{"compound": "MnB3O6", "space_group": "No. 72", "method": "PBE+U", "ΔH_f [eV per atom]": -2.5}
{"compound": "TiMoN2", "space_group": "R-3m", "system": "at 6 GPa", "method": "PET-OMAD-S (machine-learned potential)", "V/N [Å3/atom]": 9}
{"compound": "Ti2HfBa3O9", "space_group": "No. 35", "method": "PBEsol", "V/N [Å3/atom]": 13}
{"compound": "TiMg", "space_group": "R-3m", "method": "LDA", "remark": "doubtful", "D(E) averaged from about 0.2 eV below to about 0.2 eV above E_F [states/eV per atom]": 0.694}
{"compound": "KYPt2As2", "space_group": "Pmm2", "method": "PET-MAD-S 1.6 (machine-learned potential)", "remark": "without LO-TO splitting", "highest optical phonon frequency at Γ [cm⁻¹]": 243}
{"compound": "FeB2", "space_group": "No. 62", "system": "(010) in-plane biaxial strain of +2%", "method": "GW (G0W0@PBE)", "calculated lowest direct bandgap [eV]": 0.644}
{"compound": "CoAl", "space_group": "P213", "system": "+4.5% biaxial strain in the (111) plane", "method": "PET-MAD-S 1.6 (machine-learned potential)", "total energy per atom referenced to zero strain [meV atom⁻¹]": 44.21, "mean in-plane stress (negative in compression) [GPa]": 12.48}
{"compound": "L12 AlNi3", "method": "EAM (force field)", "V/N [Å3/atom]": 12}
{"compound": "CsCl-type CaHg", "space_group": "Pm-3m", "method": "PBEsol", "V/N [Å3/atom]": 26}
{"compound": "TiLaAsO6", "space_group": "No. 149", "method": "PBE", "static ε_r": 24}
{"compound": "Al2LuYO6", "space_group": "No. 121", "method": "revPBE", "calculated lowest direct bandgap [eV]": 3.912}
{"compound": "delta-CuTi", "space_group": "No. 123", "system": "uniaxially strained by +3.6% along [100]", "method": "r2SCAN", "mean Fermi speed [10⁵ m/s]": 4.362, "total energy per atom referenced to zero strain [meV atom⁻¹]": -3.238, "axial stress under uniaxial loading (tensile positive) [GPa]": -0.294}
{"compound": "GaB2N2P", "space_group": "P3m1", "method": "TASK", "m_e* [mₑ]": 0.39}
{"compound": "β-Ag2Se", "system": "(001) in-plane biaxial strain of -0.75%", "method": "PET-MAD-S 1.6 (machine-learned potential)", "V/N [Å3/atom]": 20, "measured": "unstrained Ag2Se (P212121): volume = 19.86 Å³/atom (290 K, diffraction)"}
{"compound": "TaNaSO2", "space_group": "No. 123", "method": "WC", "m_e* [mₑ]": 0.27}
{"compound": "ReMoS3Te", "space_group": "No. 156", "system": "(0001) in-plane biaxial strain of -0.5%", "method": "PBE+D3(BJ)", "lattice parameter along the a axis [Å]": 3.160, "cell length c [Å]": 12.72, "crystal density [g/cm3]": 7.637, "average nearest-neighbour interatomic distance [Å]": 2.452, "minimum first-shell coordination distance d_min of Re [Å]": 2.351, "distance from Re to its farthest first-shell neighbor [Å]": 2.351}
{"compound": "AuPd", "space_group": "No. 166", "system": "(0001) in-plane biaxial strain of +2.4%", "method": "PBEsol", "V/N [Å3/atom]": 16}
{"compound": "Al8Te2Se3S3", "space_group": "Cm", "method": "PBEsol+D3(BJ)", "m_e* [mₑ]": 0.45}
{"compound": "AlScLu2O6", "space_group": "No. 123", "method": "PW91", "V/N [Å3/atom]": 11}
{"compound": "ordered Hf0.25Ti0.75O2", "space_group": "No. 71", "method": "GFN1-xTB (tight binding)", "V/N [Å3/atom]": 10}
{"compound": "NiAs-type CrSb", "space_group": "No. 194", "system": "(10-10) in-plane biaxial strain of +3.6%", "method": "PET-OMat-S (machine-learned potential)", "V/N [Å3/atom]": 21, "measured": "unstrained CrSb (P63/mmc): volume = 19.88 Å³/atom (diffraction)"}
{"compound": "AlVO3", "space_group": "No. 161", "system": "in the ferromagnetic phase", "method": "PBE+U", "magnetization M [μ_B/atom]": 0.4}
{"compound": "Rb5PH2", "space_group": "No. 123", "method": "PBE+D3(BJ)", "V/N [Å3/atom]": 37}
{"compound": "Pb3Ge3WO12", "space_group": "No. 146", "system": "(0001) in-plane biaxial strain of -2%", "method": "PBE0@PBE", "calculated lowest direct bandgap [eV]": 5.640}
{"compound": "pyrite FeS2", "space_group": "No. 205", "method": "r2SCAN", "lowest Γ-point phonon frequency excluding acoustic modes (imaginary reported as negative) [cm⁻¹]": 218.8}
{"compound": "ordered In0.5Ga0.5S0.125Se0.875", "space_group": "No. 6", "system": "uniaxially strained by -1.2% along [010]", "method": "r²SCAN+D3(BJ)", "m_e* [mₑ]": 0.15}
{"compound": "Pd2La", "space_group": "No. 191", "system": "(0001) in-plane biaxial strain of +2%", "method": "PBEsol+SOC", "D(E) averaged from about 0.2 eV below to about 0.2 eV above E_F [states/eV per atom]": 0.593, "mean Fermi speed [10⁵ m/s]": 4.112}
{"compound": "La2O3", "space_group": "P-3m1", "system": "+1.2% biaxial strain in the (10-10) plane", "method": "LDA", "cell length c [Å]": 6.021, "crystal density [g/cm3]": 6.883, "average nearest-neighbour interatomic distance [Å]": 2.394, "minimum first-shell coordination distance d_min of O [Å]": 2.336, "distance from O to its farthest first-shell neighbor [Å]": 2.713, "ε_zz (z normal to the (10-10) plane) [%]": -1.289, "measured": "unstrained La2O3 (P-3m1): density = 6.51 g/cm³ (theoretical full density); unstrained La2O3 (hexagonal, P-3m1): a = 3.937, c = 6.13 Å"}
{"compound": "RuNa2O3", "space_group": "No. 12", "method": "PBE", "V/N [Å3/atom]": 12, "measured": "RuNa2O3 (C2/c): volume = 11.30 Å³/atom (diffraction)"}
{"compound": "HfCoNiSi2", "space_group": "I-4m2", "method": "PBEsol", "electronic DOS g(E_F) [states/eV per atom]": 0.716, "spin polarization near the Fermi level [%]": 10.03, "maximum local spin moment [Bohr magnetons]": 0.293}
{"compound": "TaCa2ScO6", "space_group": "No. 25", "method": "PBEsol", "crystal density [g/cm3]": 5.119, "average nearest-neighbour interatomic distance [Å]": 2.019, "lattice parameter along the a axis [Å]": 3.962, "b [Å]": 7.984, "cell length c [Å]": 4.124, "mean Ca-site bond distance (CN = 6) [Å]": 2.523}
{"compound": "Pb2SnTi3O9", "space_group": "P4/mmm", "method": "MACE-MPA-0 (machine-learned potential)", "V/N [Å3/atom]": 12}